DFT results

r2SCAN+rVV10 run on KSnBr5 (space group R32) finished: magnetic moment = 0.00 μB/atom
r2SCAN run on V2SiB2 (space group P-6m2) finished: bulk modulus = 230 GPa
HSE06 run on Cs2Rb2SeS3 (space group Pmm2) finished: theoretical direct band gap = 2.55 eV
r2SCAN+D4 run on PH4Br (space group P4/nmm) finished: magnetic moment = 0.00 μB/atom
r2SCAN run on La9Ni2Sb3As6 (space group P-3m1) finished: modulus of elasticity in shear = 39 GPa, Young modulus = 100 GPa
r2SCAN+rVV10 run on Cs2Cd3Te4 (space group Ibam) finished: magnetic moment = 0.00 μB/atom
PBE run on PbCuF4 (space group R-3) finished: theoretical direct band gap = 1.21 eV
r2SCAN+U run on KNiCoF6 (space group Cccm) finished: calculated density = 3.73 g cm⁻³, decomposition energy ΔEd (compound minus competing phases) = 43 meV per atom
r2SCAN+rVV10 run on Ge5Sb4I10 (space group P-3m1) finished: theoretical energy band gap = 0.14 eV
HSE06 run on BaInSe2Cl (space group Pmc21) finished: theoretical direct band gap = 2.39 eV
PBE run on KPt2Te2 (space group I4/mmm) finished: calculated density = 8.47 g cm⁻³, decomposition energy ΔEd (compound minus competing phases) = 229 meV per atom, cohesive energy (E_coh) = 3.69 eV/atom, density of states at the Fermi level = 0.77 per eV per atom
r2SCAN+rVV10 run on NaDyS2 (space group R-3m) finished: enthalpy of formation = -2.17 eV/atom
PBE run on Mn3FeB4 (space group Imm2) finished: calculated density = 6.64 g cm⁻³, decomposition energy ΔEd (compound minus competing phases) = 9 meV per atom, cohesive energy (E_coh) = 5.66 eV/atom, density of states at the Fermi level = 0.54 per eV per atom
r2SCAN run on BaPt2O4 (space group P-1) finished: magnetic moment = 0.00 μB/atom
PBE run on Ba2OI2 (space group Ibam) finished: enthalpy of formation = -2.23 eV/atom
PBE run on K2MoCl6 (space group Fm-3m) finished: volume per atom = 28.2 Å³ per atom [experimental value: volume = 26.55 Å³/atom (diffraction)]
r2SCAN+U run on LiCoPO4 (space group Cc) finished: site magnetic moment (max.) = 2.53 μB, Js = 0.00 T, FM stabilisation energy against the most favourable competing order = -2 meV per magnetic atom [experimental value: LiCoPO4 (olivine, Pnma): ordered moment = 3.35 μB (for Co); LiCoPO4 (olivine, orthorhombic, Pnma): saturation moment per atom = 0.5143 μB (along b, pulsed-field magnetization)]
r2SCAN run on HfMnPd2 (space group Fm-3m) finished: magnetic moment = 1.16 μB/atom
r2SCAN run on UAu2Bi6 (space group P-3m1) finished: enthalpy of formation = -0.12 eV/atom
r2SCAN+rVV10 run on K2SrTe2 (space group P-3m1) finished: enthalpy of formation = -1.46 eV/atom
r2SCAN run on MnSe (space group P-43n) finished: calculated density = 5.00 g cm⁻³, cohesive energy (E_coh) = 3.61 eV/atom [experimental value: MnSe (Fm-3m): density = 5.55 g/cm³ (288 K); MnSe (α, Fm-3m): cohesive energy = 697.9 kJ/mol (0 K, mass spectrometry)]
r2SCAN+U run on BeCrO4 (space group F-43m) finished: enthalpy of formation = -2.03 eV/atom
r2SCAN+rVV10 run on Ba2Mg(BO3)2 (space group R-3m) finished: bulk modulus = 105 GPa
r2SCAN run on Hf3AlC2 MAX phase finished: enthalpy of formation = -0.90 eV/atom